{"formula": "CMoTi", "sg": "No. 31", "xc": "DFT (LDA)", "formation energy from the elements [eV atom⁻¹]": -0.6}
{"formula": "Ag3Ba4CuMg4", "sg": "No. 107", "xc": "r²SCAN+SOC", "remark": "doubtful: it includes the strain energy of another functional's geometry", "formation energy from the elements [eV atom⁻¹]": -0.1}
{"formula": "CaCu2P2", "sg": "I4/mmm", "xc": "DFT (PBEsol)", "electronic density of states near the Fermi level (within about 0.2 eV) [states/eV per atom]": 0.343}
{"formula": "CdMg2O6Zn3", "sg": "No. 156", "case": "(10-10) in-plane biaxial strain of +1.6%", "xc": "DD-r²SCANH", "calculated minimum direct band gap [eV]": 3.777}
{"formula": "AgCaZn2", "sg": "No. 160", "xc": "DFT (r2SCAN)", "formation energy from the elements [eV atom⁻¹]": -0.2}
{"formula": "Mo4Pt3Rh", "sg": "No. 38", "xc": "DFT (r2SCAN)", "electronic density of states near the Fermi level (within about 0.2 eV) [states/eV per atom]": 0.556}
{"formula": "BMgN2Na", "sg": "No. 119", "xc": "evGW@r²SCAN", "calculated minimum direct band gap [eV]": 5.569}
{"formula": "ordered Hg0.375Zn0.625S0.625Se0.375", "sg": "No. 156", "case": "+2.4% equibiaxial strain in (0001), other strain components zero", "xc": "DFT (PBEsol)", "remark": "without LO-TO splitting", "highest-frequency Γ mode without LO–TO splitting [cm^-1]": 310}
{"formula": "AuRh3Ti2", "sg": "No. 10", "xc": "DFT (r2SCAN)", "V/N [Å^3/atom]": 15}
{"formula": "AlGa4InSb6", "sg": "No. 156", "xc": "DFT (LDA)", "formation energy from the elements [eV atom⁻¹]": -0.1}
{"formula": "Al2Y", "sg": "No. 191", "case": "(0001) in-plane biaxial strain of +2%", "xc": "TPSS", "remark": "doubtful", "E_strained − E_unstrained [meV per atom]": 7.547}
{"formula": "Ca2O8Zr3", "sg": "No. 12", "xc": "SevenNet-0 (machine-learned potential)", "Hill shear modulus [GPa]": 42.32, "Young's modulus (Voigt–Reuss–Hill average) [GPa]": 111.9, "ν_VRH": 0.322, "longitudinal sound velocity vl (polycrystalline) [km s⁻¹]": 6.213, "transverse wave speed cT in a polycrystalline solid [km s⁻¹]": 3.184, "θD^el [K]": 433.1}
{"formula": "ordered Mg0.5Cd0.25Zn0.25Te0.5Se0.5", "sg": "No. 25", "xc": "DFT (r2SCAN)", "ε(0)": 9}
{"formula": "Sn2TiTe6", "sg": "R-3", "xc": "DFT (r2SCAN)", "electronic density of states near the Fermi level (within about 0.2 eV) [states/eV per atom]": 0.675}
{"formula": "NbTe2", "sg": "No. 160", "xc": "rVV10", "remark": "without LO-TO splitting", "highest-frequency Γ mode without LO–TO splitting [cm^-1]": 224, "measured": "NbTe2 (monoclinic distorted 1T, C2/m): highest zone-centre phonon = 254.1 cm⁻¹ (Raman spectroscopy)"}
{"formula": "AuGeTe4", "sg": "No. 12", "case": "(010) in-plane biaxial strain of +2.4%", "xc": "DFT (r2SCAN)", "remark": "doubtful", "E_strained − E_unstrained [meV per atom]": 3.871}
{"formula": "CuSnZr", "sg": "No. 187", "xc": "rSCAN", "V/N [Å^3/atom]": 19}
{"formula": "Co3IrNb2", "sg": "No. 166", "case": "with the lattice vectors of Zr2IrCo3", "xc": "PBEsol+SOC", "net spin moment [Bohr magnetons per atom]": 0.3}
{"formula": "AuF2", "sg": "Cmce", "case": "+2% uniaxial strain along [001], other dimensions held", "xc": "HSE06+D3(BJ)", "remark": "without LO-TO splitting", "highest-frequency Γ mode without LO–TO splitting [cm^-1]": 510}
{"formula": "BiLaO6Ti", "sg": "No. 149", "xc": "hybrid DFT (HSE06)", "min. optical phonon freq. at Γ (imag. as negative) [cm^-1]": 81.51}
{"formula": "PdTa", "sg": "No. 129", "case": "[100] axis strained uniaxially by -0.8%", "xc": "DFT (r2SCAN)", "remark": "without LO-TO splitting", "highest-frequency Γ mode without LO–TO splitting [cm^-1]": 197}
{"formula": "Sc4HfTiIn6", "sg": "I4/mmm", "xc": "LDA (VWN)", "electronic density of states near the Fermi level (within about 0.4 eV) [states/eV per atom]": 0.922, "maximum atom-resolved spin moment [μ_B]": 0.006}
{"formula": "AuSn", "sg": "I4/mmm", "xc": "DFT (LDA)", "electronic density of states near the Fermi level (within about 0.4 eV) [states/eV per atom]": 0.458}
{"formula": "ordered Cd0.75Hg0.25S0.5Se0.5", "sg": "No. 160", "xc": "PET-MAD-S 1.6 (machine-learned potential)", "remark": "without LO-TO splitting", "highest-frequency Γ mode without LO–TO splitting [cm^-1]": 280}
{"formula": "ordered In0.5Ga0.5P", "sg": "No. 156", "case": "at 1.5 GPa", "xc": "DFT (PBEsol)", "remark": "without LO-TO splitting", "highest-frequency Γ mode without LO–TO splitting [cm^-1]": 362, "measured": "In0.5Ga0.5P (alloy, F-43m) at ambient pressure: highest zone-centre phonon = 372 cm⁻¹ (infrared transmission)"}
{"formula": "Se2TeZn3", "sg": "No. 44", "case": "(001) in-plane biaxial strain of -3%", "xc": "hybrid DFT (HSE06)", "calculated minimum direct band gap [eV]": 2.031}
{"formula": "InBiTe2", "sg": "R3m", "xc": "DFT (LDA)", "formation energy from the elements [eV atom⁻¹]": -0.2}
{"formula": "2H-S2Ta", "sg": "No. 194", "case": "(0001) in-plane biaxial strain of -1.5%", "xc": "HSE06+D3(BJ)", "calculated E_gap [eV]": 0.0}
{"formula": "HgTlF6", "sg": "P-1", "xc": "rVV10", "min. optical phonon freq. at Γ (imag. as negative) [cm^-1]": 62.06}
{"formula": "InSScSe", "sg": "No. 160", "xc": "mTASK", "effective mass of electrons [m₀]": 0.39}
{"formula": "Ag", "sg": "Fm-3m", "case": "+0.8% uniaxial strain along [111]", "xc": "SCC-DFTB (tight binding)", "V/N [Å^3/atom]": 19, "measured": "unstrained Ag (Fm-3m): volume = 16.87 Å³/atom (diffraction)"}
{"formula": "PbSeSnTe", "sg": "No. 166", "xc": "DFT (PBEsol)", "V/N [Å^3/atom]": 30}